Computed values

We ran HSEsol on wurtzite copper hydride and found that its G (polycrystalline average) is 40.0 GPa, its isotropic modulus of elasticity E is 108 GPa, its ν (polycrystalline) is 0.347, its single-crystal elastic constant C11 is 169 GPa, its single-crystal elastic constant C12 is 92.5 GPa and its single-crystal elastic constant C13 is 90.3 GPa.
We ran BLYP on zincblende cadmium sulfide in F$\bar{4}$3m, cubic and found that its single-crystal elastic constant C33 is 60.2 GPa, its single-crystal elastic constant C44 is 25.6 GPa and its single-crystal elastic constant C66 is 25.6 GPa.
When pyrite-type osmium diselenide is calculated with vdW-DF2, the V/N is 20.1 Å³ per atom. Experimentally, it has a volume of 17.52 Å³/atom (diffraction).
When C15 Mo$_2$Zr is calculated with DFT-PBEsol, the lattice parameter a is 7.534 Å. Experiment gives Mo2Zr (Fd-3m) a = 7.591 Å (Laves).
When double perovskite tricalcium tungstate is calculated with r²SCAN, corrected for spin-orbit coupling, the enthalpy of formation is -3.05 eV/atom. As measured, it has a formation enthalpy of -2930.5 kJ/mol (298 K).
When terbium iron garnet (Tb$_3$Fe$_5$O$_{12}$) is calculated with rev-vdW-DF2, the enthalpy of formation is -2.34 eV/atom.
We ran an optimally tuned hybrid with spin-orbit coupling on scheelite SrWO4 in I41/a (on the r2SCAN structure) and found that its calculated smallest direct gap is 7.07 eV.
We ran DFT-PBEsol on siderite (iron carbonate) in R$\bar{3}$c, rhombohedral and found that its V/N is 9.4 Å³ per atom. When it is measured, the volume is 9.76 Å³/atom (diffraction).